Computed values

Compound, Symmetry, Case, measured, Functional, Remark, Theoretical smallest direct gap [eV]
tetragonal O2Zr, -, "(100) surface, 9.0 Å film", "O2Zr (tetragonal, P42/nmc): smallest direct gap = 5.87 eV (film, nanostructure, 5 nm layers in Al2O3 nanolaminate, Al2O3 absorption subtracted, optical transmission and reflection)", LDA, -, 2.993
ScAl3N4, Cm, "(010) surface, 6.4 Å film", -, PBEsol, -, 2.606
wurtzite InN, "P6_3mc, hexagonal", "(11-20) surface, 5.4 Å film", "bulk InN (P63mc): band gap = 0.7 eV (300 K, direct)", HSEsol, -, 1.163
B1 HLi, -, "(110) surface, 9.8 Å film", -, rSCAN, -, 3.401
Mg2Ge3O8, C2/m, "(100) surface, 14.6 Å film", -, PBEsol, -, 3.502
orthorhombic HfO4Sn, "Cmmm, orthorhombic", "(100) surface, 10.3 Å film", -, HSE06@PBE, -, 2.726
Cs2ZrI6, Fm-3m, "(111) surface, 13.3 Å film", -, TPSS, -, 2.031
tetragonal Al2As3In, "I-4m2, tetragonal", -, -, PBE0@PBE, -, 2.578
monoclinic InN3Sc2, "C2/m, monoclinic", "(100) surface, 14.2 Å film", -, PBE, doubtful: the gap is so narrow that the bands may be crossed or inverted, 0.043
Al5P2As3, Cm, "(010) surface, 5.9 Å film", -, HSE03, -, 0.990
rhombohedral ordered In0.5Ga0.5S0.5Se0.5, "R3m, rhombohedral", "2D form, 1 layer", -, r2SCAN+D4, -, 2.443
orthorhombic F3ISn2, "Cmcm, orthorhombic", "(110) surface, 4.1 Å film", -, PBEsol+D3, -, 3.063
w-AlN, -, "(10-10) surface, 13.5 Å film", bulk AlN (P63mc): band gap = 6.28 eV, PBE, -, 2.778
alpha-SeSn, "Pnma, orthorhombic", "2D form, 3 layers", bulk SeSn (Pnma): smallest direct gap = 1.3 eV (bulk), optB88-vdW, -, 1.102
rhombohedral MoSeTe, "R3m, rhombohedral", "2D form, 3 layers", -, optB88-vdW, doubtful: the gap is so narrow that the bands may be crossed or inverted, 0.154
tetragonal ordered Sc0.6Ga0.4N, "I4/mmm, tetragonal", -, -, PBE, -, 0.395
rhombohedral In2S3, "R-3c, rhombohedral", -, "In2S3 (β, tetragonal, spinel type, I41/amd): smallest direct gap = 2.03 eV", HSE06+D3(BJ), -, 1.815
tetragonal ordered PbS0.5Se0.5, "P4/nmm, tetragonal", "(100) surface, 8.6 Å film", "bulk PbS0.5Se0.5 (alloy, Fm-3m): band gap = 0.33 eV (300 K)", r²SCAN, -, 1.381
rhombohedral GaTe, "R3m, rhombohedral", -, "GaTe (P63/mmc): smallest direct gap = 1.45 eV (film, optical transmission)", PBE+D3(BJ), doubtful: the gap is so narrow that the bands may be crossed or inverted, 0.427
FeSi-type RuSi, "P2_13, cubic", -, band gap = 0.31 eV (activated resistivity), HSE06, "doubtful: the step to a band edge, which was taken from another method's bands, may not hold here", 0.728
CdI2-type MgI2, P-3m1, "sheet, 3 layers", -, HSE06@PBE, -, 4.867
O2Ti, -, "thin (101)-oriented layer, about 10 Å thick, with Se for the outermost O", -, PBE, -, 0.959
CsCl-type CsI, "Pm-3m, cubic", -, "band gap = 6.1 eV (CsCl type, mostly low-temperature values)", PBEsol, -, 3.902
monoclinic ordered In0.75Ga0.25Se0.75S0.25, "Pm, monoclinic", -, -, HSE06@PBE, -, 1.208